First-principles data

[vdW-DF-cx] 3R-tungsten disulphide in R3m: average volume per atom = 17.7 Å^3/atom [experiment: volume = 17.74 Å³/atom (diffraction)]